First-principles data

r2SCAN+rVV10, from the Fermi surface gives InF2 (Fm-3m) an average plasma frequency of 3.79 eV.
TASK gives ordered Ge0.5Si0.5S2 (I-4) a theoretical energy difference ΔEg between the smallest direct and fundamental band gaps in TASK of 0.21 eV.
DFT (r2SCAN) predicts that Sn17Ge6 (I-43m) has an atomic volume of 35.1 Å³ per atom.
DFT (r2SCAN) predicts that AlNiSi (Cmce) has an atomic volume of 13.6 Å³ per atom.
DFT (PBEsol) predicts that GaV2B (P63/mmc) has a modulus of rigidity of 110 GPa and a Young's modulus (Y) of 273 GPa.
DFT (PBEsol) gives Nb6MgO16 (P-1) a formation energy of -2.69 eV atom⁻¹.
linear response in r2SCAN predicts that RuMgScH6 (F-43m) (spin-orbit: if heavy) has an electron-phonon mass enhancement parameter λ of 1.46.
r2SCANh predicts that KBiI3O10H (P-1) has a net magnetization of 0.00 μ_B/atom.
hybrid DFT (HSE06) predicts that BaTl4Te7 (C2) has a theoretical band-gap energy of 0.44 eV.
DFT (r2SCAN) predicts that ferroelectric perovskite TiCdO3 (Pna21) has a theoretical direct band gap of 2.86 eV. Measurements on TiCdO3 (Pnma) find a band gap of 2.8 eV (powder, diffuse reflectance).
DFT (r2SCAN) gives a (11-20)-oriented surface of RuAs (P63/mmc) (remark: perhaps lowered by a distortion) a surface energy γ of 1.01 J/m^2.
Meep, on r2SCAN gives ErTaRu2 (Fm-3m) a WGP ER (λ = 365 nm) of 47.6 dB and a WGP transmission T (λ = 365 nm) of 61 %.
r2SCAN+rVV10 gives TiTeSe2O8 (C2/c) a modulus of rigidity of 37 GPa and a Young's modulus (Y) of 78 GPa.
DFT (r2SCAN) gives a (310)-oriented surface of Ga12Zn5O2N14 (Pm) a surface energy γ of 1.61 J/m^2.
Boltzmann equation in r2SCAN+U gives CdV4O9 (P4/n) (temperature: 300) (remark: without scattering by spins) an orientation-averaged phonon thermal conductivity at T = 300 K from r²SCAN+U Boltzmann transport calculations of 4.69 W/(m K), a lattice thermal conductivity along the least conductive direction at 300 K (r2SCAN+U) of 3.10 W/(m K) and a lattice thermal conductivity anisotropy κ_max/κ_min at 300 K (r2SCAN+U) of 1.8.
G0W0@r2SCAN (with r2SCAN's spin-orbit coupling added) gives ZrSi2O6 (C2/c) a theoretical direct bandgap Eg,dir (G0W0 with SOC) of 8.42 eV and a theoretical minimum direct gap minus fundamental gap from G0W0 with spin-orbit coupling of 0.14 eV.
Boltzmann equation in PET-MAD, on a structure that the potential relaxed and DFT didn't gives Sr4Sb2Te (I-42d) (temperature: 300) a directionally averaged lattice contribution to the thermal conductivity at 300 K (MLFF + BTE) of 1.53 W/(m K), a MLIP-BTE lattice thermal conductivity κL in the best-conducting direction at 300 K of 1.64 W/(m K), a smallest principal value of the MLIP-based BTE lattice thermal conductivity tensor at 300 K of 1.48 W/(m K), a highest-to-lowest directional ratio of lattice thermal conductivity κl at 300 K obtained by solving the BTE with a machine learning potential (MLP) of 1.11, an average isotopically pure lattice thermal conductivity at 300 K (BTE, machine-learning potential) of 1.54 W/(m K) and an average fractional linewidth Γ/ω at T = 300 K from the phonon BTE with an ML potential of 1.43 %.
HSE06+D3 predicts that Be2Mg3P2S2 (P-3m1) has a formation energy of -1.07 eV atom⁻¹.
DFT (r2SCAN) gives the (-211) surface of HgHf2Zr3Ta2O16 (P1) a surface energy γ of 1.12 J/m^2.
DFT (r2SCAN) gives Zn12CuLa (Fm-3c) a formation energy of -0.28 eV atom⁻¹.
r2SCAN, quasi-harmonic to first order gives AgLaO2 (P63/mmc) a mean linear thermal expansion coefficient at 300 K from r2SCAN of 3.1 ppm/K, a linear thermal expansivity α averaged from 300 K to 1000 K using the r2SCAN meta-GGA of 4.0 ppm/K, a r2SCAN Grüneisen parameter γ at 300 K of 0.48 and an isochoric temperature derivative of pressure at 300 K from r2SCAN of 0.89 MPa/K.
DFT (r2SCAN) gives InIr2Dy2 (P4/mbm) (remark: 4f levels left out) a theoretical band-gap energy of 0.00 eV.
Boltzmann equation in PET-OMat, on a structure that the potential relaxed and DFT didn't gives Ni5NaK9O10 (I4) (temperature: 300) an average fractional linewidth Γ/ω at T = 300 K from the phonon BTE with an ML potential of 15.54 %.
r2SCAN+rVV10 predicts that a (101)-oriented surface of tetragonal scheelite VBiO4 has a surface energy γ of 0.64 J/m^2.